crystal & symmetry & case & method & remark & result & experiment \\
\hline
I6 Na2 Te1 & P$\bar{3}$1m & - & r²SCAN+rVV10 & - & calculated energy gap 2.10 eV & - \\
ordered CuAl$_{0.5}$Ga$_{0.5}$Te$_2$ & I$\bar{4}$ & - & DD-RSH-CAM & - & calculated energy gap 1.83 eV & CuAl0.5Ga0.5Te2 (alloy, I-42d): band gap 1.45 eV (nanostructure) \\
Al1 Ga1 Hg1 Se2 & C2/m & - & LDA & doubtful: it includes the strain energy of another functional's geometry & enthalpy of formation -0.42 eV atom⁻¹ & - \\
Bi3 Cu1 Ge2 & Imm2 & - & PBEsol & - & N(E) within ~0.2 eV of E$_F$ 0.221 states/eV per atom; Hill shear modulus 14.35 GPa; VRH Young's modulus 39.18 GPa; ν$_H$ 0.365; v$_L$ (polycrystal) 2.980 km s⁻¹; polycrystalline shear wave velocity 1.373 km s⁻¹ & - \\
silyl rubidium & P2$_1$/m & - & PBEsol & - & hole effective mass m$_h$* harmonically averaged over directions 1.442 m_e; Hill shear modulus 7.79 GPa; VRH Young's modulus 19.56 GPa; ν$_H$ 0.256; v$_L$ (polycrystal) 3.216 km s⁻¹; polycrystalline shear wave velocity 1.842 km s⁻¹ & - \\
Al1 Zn3 & Cmmm & - & r2SCAN & - & ⟨v$_F$⟩ 14.11 10⁵ m/s; Drude ħω_p (rms average over x, y and z) 10.88 eV; (ρλ)_avg over directions 6.529 10⁻¹⁶ Ω m² & - \\
Zn2YSnN & P4/mmm & on the lattice of Mg2YSnN & PBEsol & - & product of resistivity and electron mean free path along the c direction 45.56 10⁻¹⁶ Ω m² & - \\
As1 Mg1 P1 Si1 & I2$_1$2$_1$2$_1$ & - & MACE-MPA-0+D3(BJ) (machine-learned potential) & - & lowest zone-centre optic mode frequency (negative when imaginary) 97.07 1/cm & - \\
As3 Hf2 Si1 & P$\bar{4}$m2 & - & r2SCAN & - & mean atomic volume 18.1 Å^3/atom & - \\
Hf2 In1 N2 & P2/m & - & HSE06+D3(BJ) & - & calculated energy gap 0.00 eV & - \\
CaSn2Pb2S5 & Imm2 & - & PBEsol & doubtful: the gap is so narrow that the bands may be inverted & hole effective mass m$_h$* harmonically averaged over directions 0.177 m_e & - \\
titanium monoaluminide & Pnma & - & PET-OMAD-S (machine-learned potential) & without LO-TO splitting & highest optical phonon frequency at Γ 356 1/cm & - \\
F2 Fe2 O1 Pb2 S2 & I4/mmm & - & PET-OMat-S (machine-learned potential) & - & bulk modulus B$_0$ 72 GPa & - \\
H6 Lu1 Na1 Ru1 & F$\bar{4}$3m & [110]–[001] shear strain: +6.75% & HSE06 & - & calculated minimum direct band gap 4.050 eV & - \\
Cs1 Ga1 Mg2 Se4 & I$\bar{4}$2m & - & HSE06 & - & lowest zone-centre optic mode frequency (negative when imaginary) 47.41 1/cm & - \\
Au1 Ge1 Mn2 & P4/mmm & - & PET-OMat-S (machine-learned potential) & - & enthalpy of formation 0.02 eV atom⁻¹ & - \\